Computed values

## tetragonal Ru-Fe-Al compound RuFe2Al3(110) slab in P4/mmm, t_film = 8.2 Å
r2SCAN results
theoretical E_gap: 0.00 eV

## triclinic strontium vanadium oxide SrV4O10 in P-1
HSE06 results
remark: doubtful
theoretical largest gap near EF: 2.681 eV

## Rh-Zn compound RhZn, (110)-oriented film, ~10 Å thick, outermost Rh replaced by Au
PBEsol results
mean nearest-neighbor separation: 2.563 Å
thickness excluding van der Waals radii: 8.645 Å
first-neighbor distance from a substitutional site to the film's host atoms: 2.575 Å

## CV2, (110)-oriented film, ~7 Å thick, outermost V replaced by Cr
TASK results
remark: doubtful
total magnetic moment per atom: 0.54 μB/atom

## BaIrRhB2 in I-4m2, (100) surface, 3.9 Å film
MS-B86bl results
workfunction: 4.20 eV

## orthorhombic Rh-Cu-Zn compound RhCuZn6 in Pmm2, neutral Cu-site vacancy, relative to the pure elements, supercell of 32 atoms
PBEsol results
formation energy: 0.69 eV

## orthorhombic MgY3Ir2RhZn2 in Amm2, neutral Rh-on-Y antisite defect (site 1 of 2), 36 atoms per supercell
HSE06 results
near-Fermi-level density of states (DOS, window half-width ≈ 0.4 eV): 0.356 states/eV per atom

## C40 TaGe2 in P6422
SCAN results
near-Fermi-level density of states (DOS, window half-width ≈ 0.4 eV): 0.310 states/eV per atom

## monoclinic AgFeO2 (silver iron oxide) in C2/c
HSE06 results
remark: doubtful
theoretical E_gap: 1.61 eV
observed: AgFeO2 (3-layer polytype, R-3m): optical gap = 1.82 eV (powder, diffuse reflectance)

## hexagonal Ca-Cu-Ga compound Ca2Cu3Ga(10-10) slab in P63/mmc, t_film = 13.8 Å
HISS results
near-Fermi-level density of states (DOS, window half-width ≈ 0.2 eV): 0.342 states/eV per atom

## trigonal ordered PbSn2S1.5Se1.5 in P-3m1, As substituting for Se (next to 6 Sn), substituted fraction x = 1/9
r2SCAN results
a-axis lattice constant: 4.216 Å
cell length c: 20.55 Å
mean dopant–neighbour distance over the 6 closest atoms: 2.879 Å
relative change in mean atomic volume: -0.379 %

## A15 Ta3Au, Sb substituting for Au, substituted fraction x = 1/16
HSE06 results
near-Fermi-level density of states (DOS, window half-width ≈ 0.4 eV): 0.826 states/eV per atom

## rhombohedral Cs-Rb-Hg-Bi compound Cs2Rb2HgBi2(11-20) slab in R-3m, t_film = 15.9 Å
HSE06 results
theoretical min. direct gap: 0.707 eV

## cubic Hf-Pt-Sn compound Hf6PtSn in Pm-3, Au substituting for Pt, substituted fraction x = 1/4
r2SCAN results
near-Fermi-level density of states (DOS, window half-width ≈ 0.4 eV): 0.846 states/eV per atom

## monoclinic Ag-Au-Cu-Sn compound AgAu7CuSn2 in Cm
PBEsol results
theoretical E_gap: 0.00 eV

## Ti3Ru in Immm, (010) surface, 13.3 Å film
HSE06 results
remark: doubtful: it includes the strain energy of another functional's geometry
surface formation energy: 2.29 J/m²

## rhombohedral magnesium titanium carbide MgTi2C(11-20) slab in R-3m, t_film = 9.2 Å
r2SCAN+D3(BJ) results
near-Fermi-level density of states (DOS, window half-width ≈ 0.2 eV): 0.815 states/eV per atom

## Cs2GeCl4Br2 in I4/mmm
PBEsol results
conduction-band effective mass: 0.50 m_e

## tetragonal zirconium telluride Zr3Te in P4/mmm, P substituting for Te, substituted fraction x = 1/8
r2SCAN results
a-axis lattice constant: 3.718 Å
cell length c: 6.427 Å
mean dopant–neighbour distance over the 10 closest atoms: 3.000 Å
relative change in mean atomic volume: -1.553 %

## tetragonal Hf-Au-Cu compound Hf2Au3Cu in P4mm
r2SCAN+rVV10 results
volume per atom: 17.3 Å³/atom

## rhombohedral strontium nickel copper silicide SrNiCuSi(11-20) slab in R3m, t_film = 10.1 Å
LDA results
workfunction: 3.52 eV

## trigonal Ni-Au-Cu-Sn compound Ni2Au3CuSn6(11-20) slab in P-31m, t_film = 10.7 Å
SevenNet-0 (machine-learned potential) results
surface formation energy: 0.49 J/m²

## NaAlP2Se6, neutral Na-site vacancy in a sheet, 40 atoms per supercell
r2SCAN results
thickness excluding van der Waals radii: 3.442 Å
avg. 1NN radial relaxation around the defect (+ outward, − inward): -0.046 Å
max. displacement of host atoms: 0.057 Å

## Al4HfZr2C6 in R-3m, neutral C vacancy (next to 3 Al and 3 Zr), 52-atom cell, from the pure elements
PET-MAD-S 1.6 (machine-learned potential) results
formation energy: 1.12 eV